Q: What does DFT-r2SCAN give for strontium titanium oxide (SrTiO3) in P6_3/mmc ([1-100] axis strained uniaxially by -1%)?
A: The V/N is 12.3 Å³ per atom.
Experiment gives unstrained SrTiO3 (Pm-3m) a volume of 11.91 Å³/atom (diffraction).

Q: What does PBE+D3(BJ) give for In3GaSe2S2 in R3m ((0001) biaxial strain, ε = +1%)?
A: The E_strained − E_unstrained is 1.295 meV per atom and the mean biaxial stress (tension positive) is 0.822 GPa.

Q: What does PET-MAD-S 1.6 (machine-learned potential) give for Cd6S2Se3Te in P3m1?
A: The incompressibility is 49 GPa.

Q: What does DFT-r2SCAN give for willemite-II Si3N4 in I-43d?
A: The calculated VBM–CBM gap is 4.66 eV.
In the lab, Si3N4 (amorphous) shows a band gap of 5.0 eV (approximate value).

Q: What does GFN1-xTB (tight binding) give for a 2D sheet of titanium sulfide (TiS2)?
A: The average in-plane Young's modulus of the sheet is 50.24 N/m.

Task: estimate the DFT-PBEsol result for MgCd2ZnTe4 in Pm (at 4.5 GPa).
Answer: effective mass of electrons 0.11 m_e

Task: estimate the DFT-PBEsol result for the Ni-Cu compound NiCu9 in P-6m2.
Answer: DOS near E_F (about ±0.2 eV) 0.406 states/eV per atom and maximum local spin moment 0.102 Bohr magnetons

Task: estimate the DFT-HSE06 result for wurtzite AlN in P63mc.
Answer: calculated E_g^dir 5.543 eV
When it is measured, the band gap is 6.2 eV (2H, 300 K).

Q: What does SevenNet-0 (machine-learned potential) give for lanthanum yttrium lutetium oxide (La2YLuO6) in Pm ([010] axis strained uniaxially by -1.2%)?
A: The V/N is 15.2 Å³ per atom.

Q: What does DFT-r2SCAN give for Ga6AsSb5 in Cm (+1% biaxial strain in the (001) plane)?
A: The unit-cell parameter a is 18.80 Å, the unit-cell edge length b is 4.334 Å, the lattice parameter c is 8.546 Å, the mass density is 5.406 g/cm^3, the nearest-neighbor distance averaged over all atoms is 2.599 Å and the smallest first-neighbour distance of gallium is 2.499 Å.

Task: estimate the DFT-PBE result for In6GaTe6Se in R3m (remark: doubtful: it includes the strain energy of another functional's geometry).
Answer: heat of formation -0.30 eV atom⁻¹

Q: What does DFT-PBEsol give for gallium aluminum antimonide (GaAl2Sb3) in I-4m2?
A: The lowest zone-center optical phonon frequency (negative if imaginary) is 54.62 cm-1.

Task: estimate the DFT-PBE result for hafnium tungsten oxide (HfWO5) in I4mm.
Answer: V/N 19.6 Å³ per atom

Task: estimate the DFT-PBE result for lead germanide (PbGe3) in P3m1.
Answer: DOS near E_F (about ±0.4 eV) 0.194 states/eV per atom

Task: estimate the DFT-PBEsol result for AlB3N2P2 in R3m (at 6 GPa).
Answer: unit-cell parameter a 3.014 Å, lattice parameter c 29.46 Å, mass density 3.211 g/cm^3, nearest-neighbor distance averaged over all atoms 1.778 Å, smallest first-neighbour distance of aluminum 1.847 Å and distance from Al to its farthest first-shell neighbor 1.888 Å

Q: What does DFT-PBEsol give for TiSiC2 in P6_3mc ((0001) biaxial strain, ε_∥ = +3%, ε_⊥ = 0)?
A: The E_strained − E_unstrained is 27.36 meV per atom and the mean biaxial stress (tension positive) is 12.11 GPa.

Task: estimate the DFT-PBEsol result for Al2PAs in R3m ((0001) biaxial strain, ε = +1%).
Answer: V/N 22.0 Å³ per atom

Task: estimate the MACE-MPA-0 (machine-learned potential) result for cadmium copper sulfide (CdCuS2) in R3m (remark: without LO-TO splitting).
Answer: highest phonon wavenumber at q = 0 (without LO–TO splitting) 298 cm-1

Q: What does DFT-PBE give for the Co-Pd compound CoPd in Pm-3m (remark: doubtful)?
A: The DOS near E_F (about ±0.2 eV) is 1.631 states/eV per atom and the ⟨v_F⟩ is 2.395 10⁵ m/s.

Task: estimate the DFT-PBEsol result for Ge2HfTiO6 in I4mm.
Answer: calculated VBM–CBM gap 1.49 eV

Task: estimate the DFT-r2SCAN result for rubidium potassium indium fluoride (Rb2KInF6) in Fm-3m.
Answer: effective mass of electrons 0.56 m_e

Q: What does DFT-PBE give for In3Ga3P5As in P3m1 (remark: doubtful: the gap is so narrow that the bands may be crossed or inverted)?
A: The calculated VBM–CBM gap is 0.09 eV.

Q: What does DFT-PBEsol give for NiSi in Pmmn (-3% uniaxial strain along [001]) (remark: without LO-TO splitting)?
A: The highest phonon wavenumber at q = 0 (without LO–TO splitting) is 467 cm-1.
In the lab, NiSi (Pnma) shows a highest zone-centre phonon of 398 cm⁻¹ (film, Raman scattering at room temperature).

Q: What does WC give for SrSi2 in P4132?
A: The calculated VBM–CBM gap is 0.00 eV.
Experimentally, it has a band gap of 0.04 eV (SrSi2 type, thermal gap from carrier density at 180-300 K, Hall carrier density).